First-principles data

| Compound | Symmetry | Functional | Remark | Atomic volume [Å³/atom] | experiment |
|---|---|---|---|---|---|
| NaAgClBr | R3m | GGA-PBEsol | - | 22.7 | - |
| bronze-phase TiO2 | - | GGA-PBEsol | - | 11.8 | TiO2 (P42/mnm): volume = 10.41 Å³/atom (diffraction) |
| Cd3SSe2 | Imm2 | GGA-PBE | - | 28.5 | - |
| zinc-blende AlP | No. 216 | r²SCAN | - | 20.6 | - |
| Ta2ScYO8 | No. 3 | LDA | - | 11.3 | - |
| ordered Zr0.5Ti0.5C | No. 59 | PET-OMAD-S (machine-learned potential) | doubtful: it relaxed to a cell whose proportions differ from the given one's by over 8% | 11.1 | - |
| Ga3P2Sb | Imm2 | MACE-MPA-0+D3(BJ) (machine-learned potential) | - | 22.7 | - |
| phenacite-type Ge3N4 | - | GGA-PBEsol | - | 12.4 | - |
| MoSeTe | No. 186 | PBE+D3(BJ) | - | 21.8 | - |
| CoIrGeSi | No. 4 | GGA-PBEsol | - | 12.6 | - |
| Ag2Na2SeTe | No. 99 | GGA-PBE | - | 24.1 | - |
| MoW2Si6 | No. 12 | GGA-PBEsol | - | 13.3 | - |
| MnK2Te2 | No. 72 | GGA-PBE | - | 37.6 | volume = 36.25 Å³/atom (diffraction) |
| ordered MgSe0.5S0.5 | No. 123 | AM05 | - | 19.0 | - |
| InTi2N3 | No. 164 | GGA-PBEsol | - | 10.4 | - |
| D0a Ni3Ta | - | PET-OMat-S (machine-learned potential) | - | 12.3 | volume = 12.34 Å³/atom (diffraction) |